Task: estimate the PBEsol result for Mg6N2PSb (P4/mmm) (remark: doubtful).
Answer: electron effective mass m* 0.24 m0

Q: What does r2SCAN+D3(BJ) give for ZnCdCl2Br2 (No. 8) (+2% isotropic strain within the (100) plane)?
A: The electron effective mass m* is 0.33 m0.

Q: What does r2SCAN+rVV10 give for WMo3O12 (Pm) (+1.5% biaxial strain in the (001) plane)?
A: The electron effective mass m* is 1.17 m0.

Q: What does LDA give for Sc2ZnSiO6 (No. 87) (under an applied pressure of 2 GPa)?
A: The electron effective mass m* is 1.31 m0.

Task: estimate the r2SCAN result for Al3InN4 (No. 8) (lattice fixed to that of GaAl3N4).
Answer: electron effective mass m* 0.29 m0

Q: What does PBEsol give for Ga3AsP2O12 (No. 5)?
A: The electron effective mass m* is 0.59 m0.

Q: What does PBEsol give for beta-niobyl phosphate (No. 62) (ε_[100] = +1%, uniaxial)?
A: The electron effective mass m* is 0.80 m0.

Q: What does LDA give for SnMg2SrH8 (No. 164)?
A: The electron effective mass m* is 0.29 m0.

Task: estimate the SCAN result for Al4SbAs3 (No. 215) (ε_[001] = -1.5%, uniaxial).
Answer: electron effective mass m* 0.17 m0

Q: What does PBEsol give for Sn2ZnCdO6 (No. 146)?
A: The electron effective mass m* is 0.18 m0.

Q: What does optB88-vdW give for CaFCl (P4/nmm) (-0.75% biaxial strain in the (001) plane)?
A: The electron effective mass m* is 0.76 m0.

Task: estimate the PBE result for GeSi2N4 (Pm).
Answer: electron effective mass m* 0.41 m0

Task: estimate the PBE result for LiCrAsCl (P3m1).
Answer: electron effective mass m* 1.02 m0

Q: What does PBE give for AlGa2InO6 (No. 8) (ε_[100] = -2%, uniaxial)?
A: The electron effective mass m* is 0.25 m0.

Task: estimate the PBE result for monoclinic hafnium(IV) oxide (No. 14) (+5.4% [001]/[010] shear strain).
Answer: electron effective mass m* 1.54 m0

Task: estimate the PBEsol result for In2Si2O7 (C2/m) (+2.4% uniaxial strain along [100]).
Answer: electron effective mass m* 0.35 m0

Task: estimate the PBE result for SnGeN2 (Ima2) (+1% biaxial strain in the (001) plane) (remark: doubtful: the differences between the cells may be largely numerical noise or rounding).
Answer: electron effective mass m* 0.28 m0

Q: What does PBEsol give for InSc5N6 (No. 10) (+0.8% isotropic strain within the (001) plane)?
A: The electron effective mass m* is 0.26 m0.

Task: estimate the GFN1-xTB (tight binding) result for SnSi7C8 (No. 160).
Answer: electron effective mass m* 0.73 m0

Task: estimate the LDA result for H4InNF4 (No. 140).
Answer: electron effective mass m* 0.56 m0

Task: estimate the PBEsol result for Cu2ScGaO4 (P-3m1).
Answer: electron effective mass m* 0.47 m0

Task: estimate the r2SCAN result for GaAlScN3 (No. 15).
Answer: electron effective mass m* 0.56 m0

Q: What does LDA give for Sn3TiMg2O10 (No. 8) (+0.75% isotropic strain within the (001) plane)?
A: The electron effective mass m* is 0.46 m0.

Task: estimate the PBEsol+U result for TiHfPb2O6 (No. 123) (remark: doubtful).
Answer: electron effective mass m* 0.84 m0

Task: estimate the PBEsol result for tetragonal SrSnO3 (I4/mcm) (+2.25% uniaxial strain along [001], other dimensions held).
Answer: electron effective mass m* 0.29 m0

Task: estimate the PBEsol result for strontium titanium trioxide (No. 160) (lattice fixed to that of BaTiO3) (remark: doubtful).
Answer: electron effective mass m* 1.13 m0
Experimentally, SrTiO3 (Pm-3m) has an electron mass of 1.8 mₑ (roughly, a density-of-states mass, at light doping, below 9 K, from the electronic specific heat, on Nb-doped single crystals).

Q: What does PBE give for rocksalt lithium chloride (-2% isotropic strain within the (001) plane)?
A: The electron effective mass m* is 0.46 m0.

Task: estimate the PBE result for Zr2O3Te (No. 25).
Answer: electron effective mass m* 0.44 m0

Q: What does rVV10 give for BiI3-type iron trichloride (remark: doubtful)?
A: The electron effective mass m* is 2.96 m0.

Q: What does PBE give for Ca10As5ClBr4 (R-3m)?
A: The electron effective mass m* is 0.27 m0.

Task: estimate the PBEsol result for SnGeO4 (No. 31) (ε_[100] = +1%, uniaxial).
Answer: electron effective mass m* 0.18 m0

Q: What does LDA give for PbBeS2 (P-6m2) (remark: doubtful)?
A: The electron effective mass m* is 1.27 m0.